DFT results

r²SCAN+U run on PdVF7 (Cm, #8) finished: crystallographic density Dx = 3.77 g/cm^3
PBE run on PtIrF8 (C2, #5) finished: formation energy per atom = -1.31 eV per atom
PBE run on Pt5InAs (P4/mmm, #123) finished: crystallographic density Dx = 16.19 g/cm^3, formation energy with respect to competing phases = 113 meV atom⁻¹, crystal binding energy relative to isolated atoms = 4.93 eV per atom, DOS(EF) = 0.25 per eV per atom
r2SCAN run on HgWO4 (C2/c, #15) finished: average volume per atom = 13.7 A^3/atom [lab value: volume 13.47 Å³/atom (295 K, diffraction)]